DFT results

crystal	space group	case	functional	volume per atom [A^3/atom]	measured
ZrTiSe4	P-4m2	-	SevenNet-0 (machine-learned potential)	22.8	ZrTiSe4 (P2/m): volume 23.13 Å³/atom (diffraction)
LaYRh₆Ga₄	P6/mmm	-	PET-OMat-S (machine-learned potential)	17.6	-
osbornite (TiN)	-	-3.6% axial strain in the [111] direction	MEAM (force field)	9.4	unstrained TiN (Fm-3m): volume 9.51 Å³/atom (diffraction)
TiWSi₄	F222	-	MS2	13.6	-